{"compound": "MgCd2ZnTe4", "space_group": "Pmm2", "method": "PBEsol", "calculated band gap [eV]": 1.13}
{"compound": "tetragonal Cs₂TiBr₄Cl₂", "space_group": "No. 139", "method": "HSE12s", "calculated band gap [eV]": 2.81}
{"compound": "rhombohedral Cd₂SSe", "space_group": "No. 160", "method": "r²SCANh+SOC", "calculated band gap [eV]": 1.57}
{"compound": "hcp Re", "space_group": "P63/mmc", "observed": "band gap 0 eV (a metal, no gap)", "method": "PBEsol", "calculated band gap [eV]": 0.00}
{"compound": "KCaI2Br", "space_group": "P1", "system": "+1% biaxial strain in the (001) plane", "method": "TASK", "calculated band gap [eV]": 6.25}
{"compound": "L21 VFe₂Ga", "method": "PBEsol+DMFT", "calculated band gap [eV]": 0.00}
{"compound": "Ag2CdSnSTe3", "space_group": "Cm", "system": "-1% uniaxial strain along [010]", "method": "HSE06", "calculated band gap [eV]": 0.39}
{"compound": "monoclinic Bi₄SeTe₅", "space_group": "No. 12", "method": "HISS", "calculated band gap [eV]": 0.28}
{"compound": "monoclinic Sn₂Si₃", "space_group": "No. 8", "system": "at the lattice parameters of Ge₂Si₃", "method": "HSE06", "calculated band gap [eV]": 0.00}
{"compound": "cubic NaLaAuBi", "space_group": "No. 216", "method": "HSEsol", "calculated band gap [eV]": 0.29}
{"compound": "triclinic RbScZnBrCl₅", "space_group": "No. 1", "method": "HSE06", "calculated band gap [eV]": 4.91}
{"compound": "tetragonal Ir₂PtRhAl₂", "space_group": "No. 99", "method": "HSE06", "calculated band gap [eV]": 0.00}
{"compound": "monoclinic Sr₂CaSnTe₂Se₂", "space_group": "No. 10", "system": "shear strain of +1.2% between the [001] and [010] directions", "method": "HSE06", "calculated band gap [eV]": 2.30}
{"compound": "monoclinic ZnIn₂Cl₄", "space_group": "No. 12", "method": "DD-RSH-CAM", "calculated band gap [eV]": 3.37}
{"compound": "orthorhombic Mn₄GaAl", "space_group": "No. 65", "method": "HSE06", "calculated band gap [eV]": 0.00}
{"compound": "Na4AuIBrCl", "space_group": "P2/m", "system": "-1.6% uniaxial strain along [001]", "method": "HSE06", "calculated band gap [eV]": 2.90}
{"compound": "rhombohedral LaGaIn₂O₆", "space_group": "No. 148", "method": "QSGW", "calculated band gap [eV]": 5.27}
{"compound": "Ca2SrI6", "space_group": "P-62m", "method": "PBEsol", "calculated band gap [eV]": 2.91}
{"compound": "K2Pd3Te4", "space_group": "Fmmm", "method": "PBEsol", "remark": "doubtful: the gap is so narrow that the bands may be crossed or inverted", "calculated band gap [eV]": 0.09}
{"compound": "PbSiAs2", "space_group": "I-42d", "method": "HSE06", "calculated band gap [eV]": 0.30}
{"compound": "BaHBrCl", "space_group": "Pm", "system": "+0.5% biaxial strain in the (001) plane", "method": "r2SCAN", "calculated band gap [eV]": 5.59}
{"compound": "orthorhombic PdAgO₂", "space_group": "No. 47", "system": "-1% equibiaxial strain in (001)", "method": "BEEF-vdW", "calculated band gap [eV]": 0.00}
{"compound": "rhombohedral ZrTi₂B₆", "space_group": "No. 166", "system": "at the lattice parameters of Ti₂GaB₆", "method": "HSE06", "calculated band gap [eV]": 0.00}
{"compound": "tetragonal MgYPt₂", "space_group": "No. 123", "method": "OFR2", "calculated band gap [eV]": 0.00}